With DFT (r2SCAN), we obtain for In2GaAs2Sc3N8 (Pm, No. 6) an average volume per atom of 14.5 A^3/atom.
With DFT (r2SCAN), we obtain for W3ZrGeSi4 (Cm, No. 8) an average volume per atom of 15.0 A^3/atom.
With MACE-MPA-0 (machine-learned potential), we obtain for HfMoAs4 (Cm, No. 8) an average volume per atom of 18.3 A^3/atom.
Calculations on PdCo6AgIn4 (Pmm2) with SevenNet-0 (machine-learned potential) yield an average volume per atom of 17.0 A^3/atom.
With DFT-PBE, we obtain for Tl3TaSe4 (I-43m, No. 217) an average volume per atom of 32.8 A^3/atom.
With DFT-PBE, we obtain for rock salt SnSe an average volume per atom of 28.2 A^3/atom. In experiments on it, the volume is 27.27 Å³/atom (diffraction).
With r2SCAN+rVV10, we obtain for ScAlN2 (Pna21, No. 33) an average volume per atom of 12.0 A^3/atom.
With DFT-PBEsol, we obtain for Al8P4SbAs3 (R3m, No. 160) an average volume per atom of 22.4 A^3/atom.
Calculations on IrMn (P4/mmm) with PET-OMat-S (machine-learned potential) yield an average volume per atom of 13.3 A^3/atom. Experimentally, it has a volume of 13.53 Å³/atom (diffraction).
With MACE-MPA-0 (machine-learned potential), we obtain for Be3B2O6 (P42/mnm, No. 136) an average volume per atom of 7.0 A^3/atom.
Calculations on TiSiO4 (Cmmm) with MACE-MPA-0 (machine-learned potential) yield an average volume per atom of 9.3 A^3/atom.
With PET-OMAD-S+D3(BJ) (machine-learned potential), we obtain for Pb4HfZr3S12 (Pm, No. 6) an average volume per atom of 21.4 A^3/atom.
With optB88-vdW, we obtain for β-Nb2N (P-31m, No. 162) an average volume per atom of 13.6 A^3/atom.
Calculations on GaAlN2 (Pmn21, No. 31) with PET-OMAD-S (machine-learned potential) yield an average volume per atom of 10.9 A^3/atom.
Calculations on ilmenite-type ZnGeO3 (R-3, No. 148) with PET-MAD-S 1.6 (machine-learned potential) yield an average volume per atom of 9.9 A^3/atom.
Calculations on Si7C (R3, No. 146) with DFT-PBE yield an average volume per atom of 16.0 A^3/atom.
With DFT-PBEsol, we obtain for SrCu2Sb2 (P4/nmm, No. 129) an average volume per atom of 21.7 A^3/atom.
With DFT-PBEsol, we obtain for HfTa2C3 (I4/mmm, No. 139) an average volume per atom of 11.3 A^3/atom.
Calculations on rock salt CaS with PET-OMAD-S (machine-learned potential) yield an average volume per atom of 22.3 A^3/atom. As measured, CaS (Fm-3m) has a volume of 23.03 Å³/atom (diffraction).
Calculations on L10 AuAg (P4/mmm) with PW91 yield an average volume per atom of 18.0 A^3/atom.
With PET-OMAD-S (machine-learned potential), we obtain for hcp Pb an average volume per atom of 30.0 A^3/atom. Experiment gives Pb (P63/mmc) a volume of 29.31 Å³/atom (diffraction).
With PET-OMat-S+D3(BJ) (machine-learned potential), we obtain for AlGa3N4 (P3m1, No. 156) an average volume per atom of 11.2 A^3/atom.
Calculations on Au4Pb2As2PSb (Cm, No. 8) with PET-MAD-S 1.6 (machine-learned potential) yield an average volume per atom of 25.4 A^3/atom.
Calculations on C54 TiSi2 (Fddd) with DFT-PBE yield an average volume per atom of 14.2 A^3/atom. When TiSi2 (Fddd) is measured, the volume is 14.14 Å³/atom (diffraction).